We ran r²SCAN on a (0001)-oriented surface of WMo2 in P-3m1 (d_slab = 8.2 Å) and found that its work function Φ is 4.1 eV. When a sheet of RuPd4AlI2 in I4/mmm (1 monolayer) is calculated with PBE+D3(BJ), the work function Φ is 4.7 eV. When a Bi_Se center (next to 2 Ta and 1 Zr) in a sheet of HfZrTaSe6 (substitution level 1/18) is calculated with PBE (remark: doubtful), the work function Φ is 4.8 eV. We ran PBEsol on a (10-10) film of PdCrSb2 (about 7 Å thick, with silicon in place of the outermost antimony) and found that its work function Φ is 4.5 eV. When a sheet of C in R-3m (4 layers) is calculated with LDA (remark: doubtful), the work function Φ is 4.6 eV. In experiments on C (graphene, P63/mmc), the work function is 4.39 eV (monolayer, threshold X-PEEM). When the (11-20) surface of Si3C2Sn in P3m1 (7.0 Å film) is calculated with PBEsol, the work function Φ is 4.4 eV. When a (111)-oriented surface of awaruite (Ni3Fe) (d_slab = 8.2 Å) is calculated with PBEsol, the work function Φ is 5.0 eV. When a (100)-oriented surface of γ-TiCu (d_slab = 4.7 Å) is calculated with PBE, the work function Φ is 3.7 eV.